Calculated properties

orthorhombic TiInSn [Cmcm] was studied in PBEsol, where its volume equals 20.2 Å³ per atom.
orthorhombic Ta2NbWMo2 [Cmmm] was studied in optPBE-vdW, where its volume equals 17.0 Å³ per atom.
Within r2SCAN+SOC, rhombohedral BaRhAg2 [R-3m] is found to have a volume of 25.3 Å³ per atom.
Within rVV10, trigonal Ti3SSe3Te2 [P3m1] is found to have a volume of 23.9 Å³ per atom.
InAl3N4 [Amm2] was studied in r2SCAN, where its volume equals 11.6 Å³ per atom.
Within AM05, monoclinic MgV2O6 [C2/m] is found to have a volume of 13.0 Å³ per atom. In experiments on it, the volume is 11.28 Å³/atom (diffraction).
Within rigid-ion Morse (force field), alpha-cristobalite SiO2 [P41212] is found to have a volume of 13.3 Å³ per atom. As measured, it has a volume of 14.27 Å³/atom (296 K, diffraction).
Within EAM (force field), tetragonal TaPt [P4/nmm] (remark: doubtful: it relaxed to a cell whose proportions differ from the given one's by over 8%) is found to have a volume of 17.2 Å³ per atom.
orthorhombic Mo3Al [Immm] was studied in HSE06, where its volume equals 15.2 Å³ per atom.
Within AM05, rhombohedral CsLi2P [R-3m] is found to have a volume of 25.4 Å³ per atom.
cubic V3Fe [Pm-3n] ((001) in-plane biaxial strain of -0.75%) was studied in TM, where its volume equals 12.2 Å³ per atom.
trigonal HfPtS2Se2 [P3m1] was studied in rVV10, where its volume equals 22.6 Å³ per atom.